DFT results

rhombohedral CuF6Pb [R-3], (11-20) surface plane, 10.8 Å film by DFT (r2SCAN) → net magnetic moment μ 0.12 μB/atom
ZrTe3 [P21/m] by r2SCAN+D3(BJ) → density 6.712 g/cm^3, average nearest-neighbor distance 2.898 Å, lattice parameter a 5.891 Å, unit-cell parameter b 3.934 Å, c-axis length 10.21 Å, β (conventional cell) 97.71 deg [experimental value: density = 6970 kg/m³, a = 5.892, b = 3.923, c = 10.097 Å (powder X-ray diffraction, on the paper's own axes)]
rhombohedral O3PtSr [R-3] by hybrid DFT (HSE06) → volume 13.9 Å³ per atom
trigonal MoNbTi [P3m1] by vdW-DF2 → density of states within about 0.4 eV of the Fermi energy 1.169 states/eV per atom
tetragonal Au2BaGeSn [P4/nmm], neutral Ba interstitial, 30-atom cell by DFT (r2SCAN) → density of states within about 0.4 eV of the Fermi energy 0.371 states/eV per atom
monoclinic Al4Cu2Ti3 [C2/m], (010) surface plane, 6.4 Å film by AM05 → density of states within about 0.2 eV of the Fermi energy 0.914 states/eV per atom
cubic Cl6Fr2InLi [Fm-3m] by HISS → calculated largest E_g near the Fermi energy 4.951 eV, calculated HOMO-LUMO energy gap ΔE_HL 4.951 eV
NiAs-type PdTe, (10-10) surface plane, 10.8 Å film by rev-vdW-DF2 → surface energy γ 0.66 J/m2
TaNbNi [Fmmm], (110) surface, 4.2 Å film by hybrid DFT (HSE06) → density of states within about 0.2 eV of the Fermi energy 0.874 states/eV per atom
trigonal NZr2 [P-3m1], (10-10) surface plane, 11.3 Å film by v2-sregTM → workfunction 3.24 eV
GeZr2, slab cut parallel to the (100) plane, about 10 Å thick by DFT (r2SCAN) → density of states within about 0.2 eV of the Fermi energy 1.027 states/eV per atom
stannite-type Cu2GeS4Zn, Cl-on-S substitution, 12.5% Cl by hybrid DFT (HSE06) → calculated largest E_g near the Fermi energy 0.529 eV, calculated HOMO-LUMO energy gap ΔE_HL 0.000 eV [experimental value: undoped Cu2GeS4Zn (stannite, I-42m): band gap = 2.25 eV (300 K, direct)]